formula & symmetry & system & lab value & theory & result \\
\hline
Cd4 Mg1 Se2 Te3 & R3m, rhombohedral & - & - & PET-MAD-S 1.6+D3(BJ) (machine-learned potential) & minimum optical phonon frequency ω_min at the Γ point (imaginary modes negative) 21.74 1/cm; orientation-averaged phonon thermal conductivity at 300 K 3.127 W m-1 K-1; phonon thermal conductivity κ_ph in the plane normal to c at 300 K 3.409 W m-1 K-1; direction-averaged lattice contribution to the thermal conductivity at 300 K with every element isotopically pure 3.179 W m-1 K-1 \\
Ba1 Ga1 Pd2 & R-3m, rhombohedral & - & - & r2SCAN+rVV10 & density of states N(E) averaged over approximately E_F ± 0.2 eV 0.453 states/eV per atom; average electron speed at the Fermi level 5.380 10⁵ m/s \\
Al3 Co3 Ta2 & C222, orthorhombic & - & - & PBEsol+SOC & density of states N(E) averaged over approximately E_F ± 0.4 eV 0.960 states/eV per atom; maximum atom-resolved spin moment 0.514 μB; maximum absolute m_orb over all atomic sites 0.043 μB \\
K1 La1 O6 Ti2 & Imm2, orthorhombic & - & - & DFT-PBEsol & ΔE_f -3.11 eV atom⁻¹ \\
Ga1 Sb1 Sr1 & P3m1, trigonal & - & - & DFT-r2SCAN & unit cell dimension a 4.438 Å; c-axis length 5.208 Å; density 5.217 g/cm^3; average nearest-neighbor distance 2.924 Å \\
TaGe2 & P6222 & - & volume = 15.79 Å³/atom (diffraction) & vdW-DF-C09 & atomic volume 16.1 Å³/atom \\
BaCaSe2 & P63/mmc & - & - & WC & atomic volume 29.9 Å³/atom \\
CaF2 & Fm-3m & +2.25% shear strain between [110] and [001] & unstrained CaF2 (fluorite, Fm-3m): smallest direct gap = 11.7 eV (single crystal, Γ15-Γ1 interband transition, above exciton peak, reflection spectra) & DFT-HSE06 & calculated minimum vertical band gap 9.568 eV; E_strain 0.750 meV per atom; τ_shear 0.725 GPa \\